Simulation summary

With r2SCAN+D3(BJ), we obtain for 1T-VTe2 (P-3m1) a density of states within about 0.2 eV of the Fermi level of 0.727 states/eV per atom, a mean Fermi velocity of 2.456 10⁵ m/s, a spin polarisation near the Fermi level of 73.59 % and a largest spin moment on one atom of 1.634 μB.
Calculations on MgCdZnS3 (P3m1, no. 156) (-2.4% equibiaxial strain in (0001)) with HSEsol yield a calculated band gap of 2.7 eV.
With MACE-MPA-0 (machine-learned potential), we obtain for Mg3Sn2Se5 (R-3m) a bulk modulus of 55 GPa.
With AM05, we obtain for Ba2ZnSeO6 (Fm-3m, no. 225) a bulk modulus of 126 GPa.
With DFT-HSE06, we obtain for Hf2RuNi (P4/mmm) a calculated band gap of 0.0 eV.
With DFT-PBEsol, we obtain for Hf3TaC4 (P4/mmm) a bulk modulus of 272 GPa.
Calculations on CaAuGe (P63/mmc, no. 194) with DFT-HSE06 yield a calculated band gap of 0.0 eV.
With DFT-PBEsol, we obtain for Al2PAsO8 (Cmmm) a lowest optical phonon at the zone centre (negative if imaginary) of 176.7 cm⁻¹, a mean electronic relative permittivity of 3.824 and a long-wavelength refractive index (mean over directions) of 1.956.
With DFT-HSE06, we obtain for AgSnGaF6 (P312, no. 149) (-1% equibiaxial strain in (11-20)) a calculated band gap of 4.2 eV.
Calculations on W2RuNi (P4/mmm, no. 123) with DFT-r2SCAN yield a volume of 14 Å³/atom.
With LDA (VWN), we obtain for Y2HfGa5 (I4mm) a density of states within about 0.2 eV of the Fermi level of 0.492 states/eV per atom.
With GAM, we obtain for Sr2NiCuP2 (P-6m2, no. 187) a volume of 21 Å³/atom.
Calculations on KAg2PS4 (I-42m) with optPBE-vdW yield a volume of 23 Å³/atom. In the lab, KAg2PS4 (I-42m) shows a volume of 22.56 Å³/atom (diffraction).
Calculations on ordered PbS0.25Se0.5Te0.25 (Cmmm, no. 65) with PET-OMat-S (machine-learned potential) yield a bulk modulus of 45 GPa.
Calculations on Cs2CaI4 (I4/mmm, no. 139) (+0.8% equibiaxial strain in (001)) with DFT-r2SCAN yield a volume of 52 Å³/atom.
With DFT-r2SCAN, we obtain for Mg2Sc3AlO8 (R-3m, no. 166) a formation energy of -3.5 eV/atom.